According to DFT-r2SCAN, ZrIrB2 (Pnma, orthorhombic) has a volume of 11.7 Å3/atom.
At the DFT-r2SCAN level, ScMn (P4/mmm, tetragonal) shows a volume of 19.4 Å3/atom.
At the r2SCAN+rVV10 level, PtTi2Te4 (P3, trigonal) shows a volume of 27.6 Å3/atom.
At the r2SCAN+rVV10 level, CoGaTaS5 (P63mc, hexagonal) shows a volume of 18.0 Å3/atom.
According to DFT-r2SCAN, CaMnIrO6 (P-31c, trigonal) has a volume of 12.2 Å3/atom.
At the r2SCAN+U level, Sr2MoO4 (Cmce, orthorhombic) shows a volume of 14.5 Å3/atom.
At the r2SCAN+U+rVV10 level, CuCoO(AsO4) (P-1, triclinic) shows a volume of 10.5 Å3/atom.
At the r2SCAN+rVV10 level, NbSe3 (P21/m, monoclinic) (treated as non-magnetic) shows a volume of 21.8 Å3/atom.
At the DFT-r2SCAN level, La2MoN3 (P21/m, monoclinic) shows a volume of 14.9 Å3/atom.
According to DFT-r2SCAN, Al3C2 (P-3m1, trigonal) (treated as non-magnetic) has a volume of 12.0 Å3/atom.
According to DFT-r2SCAN, Mo4Ir5Ge (P1, triclinic) has a volume of 14.8 Å3/atom.
According to r2SCAN+rVV10, LaHfSbO5 (P-4) has a volume of 14.4 Å3/atom.
At the r2SCAN+rVV10 level, Mn3RuGaSb5 (R3m, rhombohedral) shows a volume of 22.6 Å3/atom.
According to DFT-HSE06, chrysoberyl (BeAl2O4) has a volume of 8.1 Å3/atom. As measured, it has a volume of 8.12 Å³/atom (298 K, diffraction).
According to r2SCAN+U, LaMnRhO4 (Pnma, orthorhombic) has a volume of 12.2 Å3/atom.
At the r2SCAN+rVV10 level, Sc3AsO6 (Pbca, orthorhombic) shows a volume of 12.3 Å3/atom.
At the r2SCAN+rVV10 level, AgAu5Se3 (Imma, orthorhombic) shows a volume of 21.2 Å3/atom.
According to r2SCAN+rVV10, Rh2Pd3Bi4 (Pmm2, orthorhombic) has a volume of 20.4 Å3/atom.
According to r2SCAN+rVV10, ZnO (P42/mnm, tetragonal) has a volume of 12.2 Å3/atom. In the lab, ZnO (P63mc) shows a volume of 11.90 Å³/atom (298 K, diffraction).
At the r2SCAN+rVV10 level, MnSnS2 (Pmn21) shows a volume of 23.1 Å3/atom.
According to DFT-r2SCAN, Na2SnOsO6 (P21/c, monoclinic) has a volume of 11.3 Å3/atom.
According to DFT-r2SCAN, Ca4ZrO6 (R-3c, rhombohedral) (treated as non-magnetic) has a volume of 13.7 Å3/atom.
According to DFT-r2SCAN, In3N (P3m1) has a volume of 21.2 Å3/atom.
At the DFT-r2SCAN level, Gd2NbO5 (Cm, monoclinic) shows a volume of 14.2 Å3/atom.
According to r2SCAN+rVV10, Mg2Ga2PN5 (Pca21, orthorhombic) has a volume of 11.0 Å3/atom.
According to DFT-r2SCAN, Ni2TaSi (I4/mmm, tetragonal) has a volume of 12.6 Å3/atom.
At the DFT-r2SCAN level, Ti2P (Pnma, orthorhombic) shows a volume of 14.7 Å3/atom. In the lab, Ti2P (P-62m) shows a volume of 14.75 Å³/atom (diffraction).
According to r2SCAN+rVV10, MnFeSe2I (C2/m, monoclinic) has a volume of 25.4 Å3/atom.
At the r2SCAN+rVV10 level, Y4O5 (P2, monoclinic) shows a volume of 16.6 Å3/atom.
At the DFT-r2SCAN level, ZnRu2O4 (P41212, tetragonal) shows a volume of 11.0 Å3/atom.
At the DFT-r2SCAN level, ScGeNbO6 (P42nm, tetragonal) shows a volume of 11.0 Å3/atom.
At the DFT-r2SCAN level, SrZr3CS5 (Cmc21) shows a volume of 21.1 Å3/atom.